N12 run on GaAl2B2As5 in R3m, No. 160, keeping the InAl2B2As5 lattice finished: calculated smallest direct gap = 0.231 eV
revPBE0 run on LiH2I in P21/m, -0.75% biaxial strain in the (001) plane finished: calculated smallest direct gap = 6.680 eV
RS-DDH run on Ag2VPO6 in C2/m, No. 12, +1% biaxial strain parallel to (100) finished: calculated smallest direct gap = 3.859 eV
HSE06 run on RbNbP2O8 in C2/m, No. 12 finished: calculated smallest direct gap = 4.394 eV
HSE06 run on WO3 in P-421m, +1.5% biaxial strain in the (110) plane finished: calculated smallest direct gap = 2.386 eV, energy relative to the unstrained cell = 4.266 meV/atom, mean in-plane stress, positive in tension = 3.529 GPa; vs experimental value: unstrained WO3 (P21/c): smallest direct gap 3.5 eV (direct optical gap, photoelectrochemical)
PBEsol run on LiAlC4N4 in P-43m, No. 215 finished: calculated smallest direct gap = 6.164 eV
HSE06 run on stannite Cu2CdGeSe4, +1.2% uniaxial deformation along [110] finished: calculated smallest direct gap = 0.827 eV; vs experimental value: unstrained Cu2CdGeSe4 (I-42m): band gap 1.29 eV (300 K)
r²SCAN+rVV10 run on Ge3Cl4Br2 in P-3m1, No. 164 finished: calculated smallest direct gap = 2.692 eV
B1WC run on Pb2GeO4 in P21/c finished: calculated smallest direct gap = 3.861 eV
HSE06+D3 run on H2InCl5 in P1, No. 1, keeping the H2GaCl5 lattice finished: calculated smallest direct gap = 5.113 eV, hole mass (harmonic mean over directions) = 2.095 m_e
LAK run on Ge2Sn2STe3 in P4mm, No. 99 finished: calculated smallest direct gap = 0.508 eV
PBEsol run on RaSb2O6 in P-31m, +1.5% biaxial strain in the (0001) plane finished: calculated smallest direct gap = 2.651 eV
MS2 run on KVSe2 in P63/mmc finished: calculated smallest direct gap = 0.491 eV
DD-RSH-CAM+SOC run on Pb4SbBr5 in C2/m, No. 12, keeping the Ba4SbBr5 lattice finished: calculated smallest direct gap = 0.554 eV
PBEsol run on In2AlSbAs2 in Imm2, No. 44 (remark: doubtful: the gap is so narrow that the bands may be crossed or inverted) finished: calculated smallest direct gap = 0.039 eV
rev-vdW-DF2 run on YCl3 in Pmmn, No. 59 finished: calculated smallest direct gap = 3.427 eV